formula  space group  case  method  remark  result  observed
Bi2 O3  R3̄c, no. 167  -  HISS+SOC  -  theoretical smallest direct gap 3.799 eV  Bi2 O3 (β, tetragonal, P-421c): band gap = 2.58 eV
Ge1 Li2 Se2 Te1  Imm2, no. 44  -  hybrid DFT (HSE06)  -  theoretical smallest direct gap 2.040 eV; hole conductivity effective mass (directional harmonic mean) 0.486 m_e  -
Cd4 S1 Se4 Zn1  Imm2, no. 44  +3% shear strain between [100] and [010]  evGW@r2SCAN  -  theoretical smallest direct gap 1.722 eV  -
Cd3 Se4 Zn1  R3m, no. 160  at 3 GPa  optB88-vdW  -  theoretical smallest direct gap 0.555 eV  -
wurtzite BeSe  -  -1.5% biaxial strain in the (11-20) plane  DD-r2SCANH  -  theoretical smallest direct gap 5.432 eV  unstrained BeSe (zincblende, F-43m): smallest direct gap = 5.5 eV (direct gap at zone centre)
MgB2GeO6  R-3  +4.5% biaxial strain in the (11-20) plane, other dimensions held  hybrid DFT (HSE06)  -  theoretical smallest direct gap 5.911 eV  -
delafossite LaCuO₂  -  -2.4% biaxial strain in the (0001) plane  DD-r2SCANH  -  theoretical smallest direct gap 4.938 eV  -
GaAl3P3As  Pmm2  -  hybrid DFT (HSE06)  -  theoretical smallest direct gap 2.235 eV  -
Sn3S5Te  P31m  -  hybrid DFT (HSE06)  -  theoretical smallest direct gap 1.862 eV  -
RbClF  I4/mmm  -  hybrid DFT (HSE06)  -  theoretical smallest direct gap 4.815 eV  -
Hg1 N2 Si1  I4̄2d, no. 122  -  DFT (r2SCAN)  -  theoretical smallest direct gap 1.616 eV  -
beta-CuCNS  R3m, no. 160  -  DFT (r2SCAN)  -  theoretical smallest direct gap 2.835 eV  CuCNS (rhombohedral beta-CuCNS, R3m): smallest direct gap = 3.84 eV (film, UV-vis absorption)
Cl4 I2 Rb2 Te1  I4/m, no. 87  -  DFT (LDA)  -  theoretical smallest direct gap 2.208 eV  -
SiS2  Pna21  +1.5% biaxial strain in the (001) plane  TPSS  -  theoretical smallest direct gap 3.506 eV  -
As2 Sn2 Te5  P3̄m1, no. 164  -1% biaxial strain in the (0001) plane  revPBE0  doubtful  theoretical smallest direct gap 0.802 eV  -
In2GaAlP4  P3m1  at 8 GPa  DFT (PBEsol)  -  theoretical smallest direct gap 0.894 eV  -
Ge1 Mg2 O8 Sn2  C2, no. 5  -  sX-LDA  -  theoretical smallest direct gap 4.321 eV  -
Ba2 Cd2 Cu2 S5  C2/m, no. 12  +2% uniaxial strain along [001], other dimensions held  DD-RSH-CAM+SOC  -  theoretical smallest direct gap 2.696 eV  unstrained Ba2 Cd2 Cu2 S5 (C2/m): band gap = 2.21 eV (UV-vis diffuse reflectance)
Mg3 O4 Zn1  P3m1, no. 156  +1.5% biaxial strain in the (0001) plane  PBE0  -  theoretical smallest direct gap 4.520 eV  -
Ga2 In2 S3 Se1  R3m, no. 160  -1% biaxial strain in the (0001) plane  optB88-vdW  -  theoretical smallest direct gap 0.667 eV  -
Si9 Sn1  R3m, no. 160  -  HSEsol  -  theoretical smallest direct gap 1.037 eV  -
Hg4 Mg1 S4 Se1  R3m, no. 160  -  HISS  -  theoretical smallest direct gap 1.195 eV  -
Ga2 Se3  I4₁md, no. 109  +2.4% biaxial strain in the (001) plane  DD-RSH-CAM  -  theoretical smallest direct gap 3.260 eV  unstrained Ga2 Se3 (α, sphalerite, F-43m): smallest direct gap = 2.1 eV
HfSe2  R-3m  -  MN12-L  -  theoretical smallest direct gap 1.866 eV  HfSe2 (1T, P-3m1): smallest direct gap = 2.02 eV (reflectivity)
ilmenite CdSnO3  R-3  +1.5% uniaxial strain along [11-20], other dimensions held  hybrid DFT (HSE06)  -  theoretical smallest direct gap 2.798 eV; E(ε) − E(0) 2.481 meV/atom; applied uniaxial stress (σ > 0 for tension) 4.041 GPa  unstrained CdSnO3 (ilmenite, R-3): band gap = 3.07 eV
Al1 Li2 S3 Se1 Y1  Pm, no. 6  -  M06-HF  -  theoretical smallest direct gap 7.277 eV  -
Cd2 Se1 Te1  P4̄m2, no. 115  -  hybrid DFT (HSE06)  -  theoretical smallest direct gap 1.316 eV  -
rhombohedral BiAlO₃  R3c, no. 161  +4.5% shear strain between [1-100] and [11-20]  hybrid DFT (HSE06)  -  theoretical smallest direct gap 3.906 eV  -
Ba3P2O2Se6  P-3m1  +0.75% biaxial strain in the (0001) plane  r2SCAN+SOC  -  theoretical smallest direct gap 1.445 eV  -
Hg1 Mg2 Se4 Zn1  R3m, no. 160  -  hybrid DFT (HSE06)  -  theoretical smallest direct gap 1.470 eV  -
AlInGa2S4Se2  P1  +1.6% uniaxial strain along [010]  DFT (LDA)  -  theoretical smallest direct gap 0.689 eV  -
Au1 Ga1 S2  R3̄m, no. 166  -  DFT (LDA)  -  theoretical smallest direct gap 1.288 eV  -